DFT results

According to vdW-DF3-opt2, In₄AuBa₂Ge₃ in P4̄m2 has an E_f of -0.40 eV atom⁻¹.
According to TM, the (101̄0) surface of PdRh in P3̄m1 (9.4 Å thin film) has a theoretical energy band gap of 0.00 eV.
According to DFT-HSE06, the (100) surface of CuPdSc in Cmcm (6.4 Å thin film) has an average DOS within approximately ±0.2 eV of the Fermi level of 0.401 states/eV per atom.
According to r2SCAN+D3(BJ), bromine incorporated on the selenium sublattice (4-fold site) in Te₃Se₄ in C2/m (1 out of 20) has a cell length a of 12.70 Å, a lattice parameter b of 3.961 Å, a c of 9.239 Å, a doped-site bond distance d_avg, averaged over the 4 nearest neighbours of 3.071 Å and a volume change per atom of 1.693 %.
At the DFT-HSE06 level, the (100) surface of WTa₂ZrC₄ in I4̄m2 (8.9 Å thin film) shows an average DOS within approximately ±0.2 eV of the Fermi level of 0.320 states/eV per atom.
According to DFT-HSE06, the (10-10) surface of Cs3ClBr2 in P-3m1 (13.0 Å film) has an E_vac − E_VBM of 5.58 eV.
According to AM05, rhenium incorporated on the lithium sublattice in α-Li₂O (3.85% Re-doped) has a theoretical largest Eg near the Fermi energy of 2.011 eV and a theoretical ε(lowest unoccupied) − ε(highest occupied) of 0.946 eV. As measured, undoped Li2O (Fm-3m) has an optical gap of 6.6 eV (optical absorption).
At the DFT (LDA) level, Bi substituting for Au in L12 AuCu3 in Pm-3m (1 in 8) shows an average DOS within approximately ±0.4 eV of the Fermi level of 0.278 states/eV per atom.
At the SevenNet-l3i5+D3(BJ) (machine-learned potential) level, Au₂Ba₅O₈ in I4/mmm shows an incompressibility of 80 GPa.
At the DFT-HSE06 level, WTaSe₃Te in Imm2 shows an average DOS within approximately ±0.4 eV of the Fermi level of 0.350 states/eV per atom.
According to DFT-r2SCAN, chromium incorporated on the titanium sublattice in AlTiN in I4̄m2 (1 out of 10) has an average DOS within approximately ±0.4 eV of the Fermi level of 0.450 states/eV per atom, a spin polarization near the Fermi level of 0.59 %, a net spin magnetization integrated over the cell of 0.715 μ_B and a highest spin magnetic moment among all atomic sites of 2.381 μ_B.
At the DFT-PBEsol level, the (100) surface of La₂CaAs₂ in P4/mbm (12.0 Å thin film) shows a work function φ of 3.19 eV.
According to DFT-r2SCAN, the (101) surface of HfTi3Mn2 in P4/mmm (5.7 Å film) (remark: doubtful) has an average DOS within approximately ±0.2 eV of the Fermi level of 0.738 states/eV per atom, a spin polarization near the Fermi level of -5.54 % and a highest spin magnetic moment among all atomic sites of 4.065 μ_B.
At the DFT-HSE06 level, the (100) surface of NiPdP in P4/nmm (3.6 Å thin film) (remark: doubtful: it includes the strain energy of another functional's geometry) shows a surface energy per unit area of 1.12 J m-2.
According to r2SCAN+SOC, Pb substituting for Al (site 3 of 3) in HfNi4Al3 in P4/mmm (1 in 12) has an average DOS within approximately ±0.4 eV of the Fermi level of 0.502 states/eV per atom.
According to DFT-HSE06, barium incorporated on the cerium sublattice (21-fold site) in NiCeB₄ in I4/mmm (1 out of 4) has an average DOS within approximately ±0.4 eV of the Fermi level of 0.433 states/eV per atom.